DFT results

formula; space group; case; functional; theoretical energy gap [eV]; observed
Li4CaSeI4; I4/mmm; -; HSE06; 3.94; -
FeScSe3; C2/m; -; r²SCAN+rVV10; 0.81; -
InOsO4; Pnc2; -; HSE06; 1.84; -
manganese molybdate; P-42_1m; -; r²SCAN+U; 0.00; -
CuScSiS4; I-4; -; HSE06; 2.83; -
Mg3MnScN4; P21/m; -; HSE06; 1.39; -
Cu2Au2O3; I4_1/amd; -; r²SCAN+rVV10; 0.55; -
MgHg4Zn3S8; P-4; -; HSE06; 1.81; -
KDP; Fdd2; -; HSE06; 7.42; KH2PO4 (tetragonal paraelectric, I-42d): band gap = 7.6 eV
CoPd5SiB; Pmc2_1; -; r²SCAN; 0.00; -
BaMnSc2S5; Pnnm; -; r²SCAN+U+rVV10; 1.79; -
Ca2BiCl; P63/mmc; -; r²SCAN; 0.35; -
magnesium niobate; P2_12_12_1; non-spin-polarized; r²SCAN; 3.58; MgNb2O6 (Pbcn): optical gap = 4.2 eV (single crystal, 15 K, optical absorption edge)
CuMg2AlTe4; I-4; -; HSE06; 2.52; -
K2CuMn2(SH)S3; Cm; -; HSE06; 3.02; -
Al11As7Te6; F-43m; -; HSE06; 1.93; -
CrP; Pnma; -; r²SCAN; 0.00; -
Mg2Ga2O5; C2/m; -; r²SCAN; 3.19; -
CrOsO4; I41md; -; HSE06; 0.79; -
alpha-beryllia; -; -; HSE06; 9.62; band gap = 10.59 eV (ground-state structure, not zinc-blende)
YMgScZrO6; R3; -; HSE06; 6.22; -
Ca4HfSi4O14·5H2O; P1; -; HSE06; 6.22; -
WBi; P4/nmm; -; r²SCAN+rVV10; 0.00; -
Fe3GaO6; R-3m; -; r²SCAN+U; 1.82; -